[r²SCAN+rVV10] La4RhPtTe2 in P2/m, no. 10: single-crystal elastic constant C46 = 5.9 GPa
[r2SCAN] Sc2TiPt9 in P4/mmm, no. 123: average Bader charge of Sc = 1.72 e, average Bader charge of Ti = 1.70 e, average Bader charge of Pt = -0.57 e
[r²SCAN shifted to the HSE06 gap] Er2Cu2O5 in Pna21, no. 33 (remark: 4f levels left out): threshold energy for direct absorption of 1 per micrometer = 3.66 eV, calculated energy difference ΔE (absorption onset minus band gap) = 0.04 eV, threshold energy for direct absorption of 10 per micrometer = 4.38 eV, direct-transition absorption coefficient α(589 nm) = 0.00 per μm, theoretical maximum power conversion efficiency of a 0.5 μm thick solar cell from direct absorption = 0.6 %
[r2SCAN] MoCo2Ni in I4/mmm: heat of formation = 0.10 eV/atom
[r²SCAN shifted to the HSE06 gap+SOC] Ca4BiO(PO4)3 in P21/m: threshold energy for direct absorption of 1 per micrometer = 4.84 eV, calculated energy difference ΔE (absorption onset minus band gap) = 0.16 eV, threshold energy for direct absorption of 10 per micrometer = 4.90 eV, direct-transition absorption coefficient α(589 nm) = 0.00 per μm, theoretical maximum power conversion efficiency of a 0.5 μm thick solar cell from direct absorption = 0.0 %
[r²SCAN+rVV10] Cd(H2PO2)2 in C2/c, no. 15: volume per atom = 11.7 Å³ per atom [observed: volume 12.05 Å³/atom (293 K, diffraction)]
[r²SCAN+rVV10] Ba2NiIr in R3m, no. 160: magnetic moment per atom = 0.17 μB/atom
[r2SCAN] BaCu2Zn3 in Cmcm, no. 63: electronic DOS at the Fermi energy = 0.48 per eV per atom
[r2SCAN] MgPd4Sb in C2/m, no. 12: average Bader charge of Mg = 1.62 e, average Bader charge of Pd = -0.49 e, average Bader charge of Sb = 0.35 e
[r2SCAN] SrMgSn2 in Pnma, no. 62: average Bader volume of Sr = 22.4 Å^3, average Bader volume of Mg = 8.7 Å^3, average Bader volume of Sn = 44.3 Å^3
[r²SCAN+rVV10] TlCdBr2F in P21/m, no. 11: average electron effective mass = 0.57 mₑ
[r²SCAN+U shifted to the HSE06 gap] NaPb2MoF8 in P2/m, no. 10: static index of refraction (electronic only) = 1.72, ε_inf = 2.96, RI at 589 nm = 1.76, long-wavelength birefringence = 0.036, birefringence (λ = 589 nm) = 0.035, Abbe number = 29
[r2SCAN] Tl3Ga9O2S13 in P-6: energy above the convex hull = 7 meV/atom, cohesive energy of the solid = 3.78 eV/atom, ρ = 4.68 g/cm3, spin-orbit-corrected formation energy per atom = -0.945 eV/atom
[r2SCAN] Ca2InSn in P4/mmm, no. 123: volume per atom = 27.7 Å³ per atom
[r2SCAN] NbPt8Zn2 in C2/m, no. 12: minimum platinum–zinc bond distance d_min = 2.66 Å, minimum niobium–platinum bond distance d_min = 2.74 Å
[r²SCAN+rVV10] Pd3RhSe8 in R-3m, no. 166: L* value = 76, CIELAB a* = 0.00, CIE 1976 b* coordinate = 4, metric chroma C*ab = 4
[r2SCAN] Ti11Rh9Pt4 in Cmmm, no. 65: electronic DOS at the Fermi energy = 0.51 per eV per atom
[r2SCAN] Ca4Pd2N in I4/mmm: orbital-resolved DOS at EF for Ca 3d (eV⁻¹ per Ca atom) = 0.36, orbital-resolved DOS at EF for Pd 4d (eV⁻¹ per Pd atom) = 0.071, orbital-resolved DOS at EF for N 2p (eV⁻¹ per N atom) = 0.21
[r2SCAN] V6PtSb in Pm-3, no. 200: density of states at the Fermi level with spin-orbit coupling = 1.03 per eV per atom
[r2SCAN] HfTiNb3 in Cmcm, no. 63: heat of formation = 0.10 eV/atom
[r2SCAN] RbPuO3(SeO3) in P1, no. 1: density-of-states mass of conduction electrons = 18 mₑ, effective density of states in the conduction band at 300 K = 1.9e+21 cm⁻³, energy separation to the next conduction band of the same spin = 0.03 eV, opposite-spin CB edge relative to the overall CB minimum = 0.10 eV, hole mass = 5.7 mₑ, DOS effective mass m*_DOS (holes) = 5.0 mₑ
[r2SCAN] CaPtAl3 in Pnma, no. 62: platinum 5d occupation number per atom = 9.1, normalized first moment of the occupied Pt 5d projected density of states about EF = -4.55 eV, aluminum 3p occupation number per atom = 2.4, normalized first moment of the occupied Al 3p projected density of states about EF = -3.26 eV
[r²SCAN+rVV10] C16H17N3O3 in P-1, no. 2: carbon 2p occupation number per atom = 2.9, band center ε_2p − E_VBM of occupied C states = -4.34 eV, hydrogen 1s occupation number per atom = 0.7, band center ε_1s − E_VBM of occupied H states = -5.20 eV, oxygen 2p occupation number per atom = 4.4, band center ε_2p − E_VBM of occupied O states = -3.45 eV
[r2SCAN] Fe2NiAu in P4/mmm, no. 123: unscreened Drude ħω_p = 6.80 eV, minimum Drude plasma frequency over polarization directions = 6.66 eV, −ε′/ε″ (633 nm) = 0.41, opaque-surface solar absorptance α_sol = 33 %, luminous transmittance of a 10 nm thick film = 24 %, spectral width of the hyperbolic regime = 0.00 eV